Calculated properties

* trigonal AlYN<sub>2</sub> (space group P3m1): GGA-PBEsol bulk modulus 138 GPa
* tetragonal Li<sub>2</sub>CN<sub>2</sub> (space group I4/mmm), (001)-plane biaxial strain: -1.5%: r2SCAN meta-GGA volume 11.3 Å³ per atom [experiment: unstrained Li2CN2 (I4/mmm): volume 11.78 Å³/atom (diffraction)]